DFT results

| Compound | Space group | Case | Theory | Remark | Result | expt. |
|---|---|---|---|---|---|---|
| NaAg<sub>2</sub>In<sub>5</sub>(001) | Immm, #71 | - | DFT-r2SCAN | - | work function 3.73 eV | - |
| ZrGeTe<sub>4</sub> | Cmc2<sub>1</sub>, #36 | - | r²SCAN+D4 | - | lattice thermal conductivity in its best direction at 300 K by the Boltzmann equation in r2SCAN 7.61 W/(m K) | - |
| Mg30CoAlO32 | P4/mmm | - | r²SCAN+U | without scattering by spins | lattice thermal conductivity along a at 300 K by the Boltzmann equation in r2SCAN+U 25.05 W/(m K); lattice thermal conductivity along b at 300 K by the Boltzmann equation in r2SCAN+U 25.05 W/(m K); lattice thermal conductivity along c at 300 K by the Boltzmann equation in r2SCAN+U 25.60 W/(m K); lattice thermal conductivity in its best direction at 300 K by the Boltzmann equation in r2SCAN+U 25.60 W/(m K); mean lattice thermal conductivity with one isotope of each element at 300 K by the Boltzmann equation in r2SCAN+U 26.01 W/(m K) | - |
| CaAuP | P6<sub>3</sub>/mmc, #194 | - | DFT-r2SCAN | only rough, in a semimetal | ratio of the second-greatest to the greatest of the three principal plasma energies 1 | - |
| CoGa<sub>2</sub>Al<sub>6</sub> | P-62m, #189 | - | DFT-r2SCAN | - | shear modulus 44 GPa; Young's modulus 113 GPa | - |
| Be<sub>2</sub>Sn<sub>2</sub>As<sub>3</sub>P | C2, #5 | - | DFT-r2SCAN | - | formation energy -0.26 eV/atom | - |
| MgIn2N2 | R-3m | gap: own, wavelength: 276, thickness: 500 | r²SCAN+rVV10 | - | calculated height of the onset of absorption above the band gap 0.16 eV; calculated Kane energy of the transition across the least direct gap 4.25 eV; refractive index at 276 nm 2.60; birefringence at 276 nm 0.044 | - |
| NbSb3O7 | P-1 | - | r²SCAN+rVV10 | - | largest acousto-optic figure of merit for longitudinal sound 65.70 10⁻¹⁵ s³/kg; largest Brillouin figure n⁷p²/ρv 918.5 10⁻⁹ m² s/kg; change of the mean refractive index with pressure 29.79 10⁻³ per GPa; largest stress-optic coefficient 27.74 per TPa | - |
| Sc<sub>3</sub>Te<sub>4</sub> | Cmmm, #65 | - | DFT-r2SCAN | - | density 5.36 g/cm³; energy above competing phases 23 meV/atom; cohesive energy 4.45 eV/atom; states at Fermi level 0.35 per eV per atom | - |
| Zr<sub>5</sub>Sn<sub>3</sub>Si | P6<sub>3</sub>/mcm, #193 | - | r²SCAN+rVV10 | - | ratio of the second-greatest to the greatest of the three principal plasma energies 0.56; share of sunlight that a flat surface absorbs 48 %; transmittance of daylight through a film 10 nm thick 24 %; plasmonic quality −ε1/ε2 at 633 nm 0.00; reflectance at 633 nm 53 %; contrast of the reflectance between polarisations at 633 nm 0 points | - |
| CaMoO4 | C2/m | - | DFT-HSE06 | - | magnetic moment 0.00 μB/atom | - |
| CaTi(BO<sub>3</sub>)<sub>2</sub> | R-3, #148 | - | Boltzmann equation in r²SCAN | - | share of the lattice thermal conductivity that is tunnelling between modes at 300 K by the Boltzmann equation in r2SCAN 4.19 %; ratio of the best direction's lattice thermal conductivity to the worst's at 300 K by the Boltzmann equation in r2SCAN 1.68; lattice thermal conductivity in its worst direction at 300 K by the Boltzmann equation in r2SCAN 6.15 W/(m K); mean width of the phonons, as a share of their frequency, at 300 K by the Boltzmann equation in r2SCAN 1.49 %; mean lattice thermal conductivity in r2SCAN at 300 K 8.93 W/(m K) | - |
| Hg2Zn2Te3S | C2 | - | r²SCAN+rVV10 | - | shear modulus 19 GPa; Young's modulus 52 GPa | - |
| A15 Ti3Ir | Pm-3n | - | DFT-r2SCAN | - | density 8.90 g/cm³; energy above competing phases -29 meV/atom; cohesive energy 5.91 eV/atom; states at Fermi level 0.94 per eV per atom | - |
| Sm<sub>2</sub>MgSe<sub>4</sub> | Fd-3m, #227 | - | DFT-r2SCAN | - | formation energy -1.96 eV/atom | - |
| YHf<sub>5</sub>N<sub>6</sub> | C2/m, #12 | - | DFT-r2SCAN | - | volume 12.0 Å³/atom | - |
| TbS<sub>2</sub> | P2<sub>1</sub>/c, #14 | - | r²SCAN+rVV10 | 4f moments left out | magnetic moment 0.00 μB/atom | - |
| U<sub>2</sub>Ni<sub>3</sub>Si<sub>6</sub> | Cmmm, #65 | - | DFT-r2SCAN | - | shear modulus 56 GPa; Young's modulus 147 GPa | - |
| YMoN<sub>3</sub> | C2/c, #15 | - | DFT-HSE06 | - | calculated least direct gap 3.20 eV; calculated band gap with spin-orbit coupling 2.97 eV | - |
| Cu<sub>3</sub>Sn | Cmcm, #63 | - | DFT-r2SCAN | - | bulk modulus 125 GPa | bulk modulus = 113.8 GPa (by the pulse-echo method) |
| BaMnTeO6 | P312 | - | r²SCAN+U | - | shear modulus 47 GPa; Young's modulus 122 GPa | - |
| Rh2Ge | Pnma | - | DFT-r2SCAN | - | spin polarisation of the current, negative for the minority spin 0.00 %; lowest plasma frequency of any direction 2.76 eV; highest plasma frequency of any direction 3.21 eV; resistivity times mean free path 14.9 10⁻¹⁶ Ω m²; resistivity times mean free path, along the best axis 12.9 10⁻¹⁶ Ω m²; resistivity times mean free path, along the worst axis 16.2 10⁻¹⁶ Ω m² | - |
| Cu<sub>2</sub>NiSiO<sub>5</sub> | C2/m, #12 | - | Boltzmann equation in r²SCAN+U | without scattering by spins | ratio of the lattice thermal conductivity in r2SCAN+U at 300 K in the best direction to that in the worst 2.5; lattice thermal conductivity in r2SCAN+U at 300 K in the worst direction 4.40 W/(m K); mean lattice thermal conductivity at 300 K by the Boltzmann equation in r2SCAN+U 7.07 W/(m K) | - |
| Ca<sub>3</sub>Al<sub>2</sub>O<sub>6</sub> | R3, #146 | - | PBE0 | without LO-TO splitting | highest zone-center phonon 952 cm-1 | - |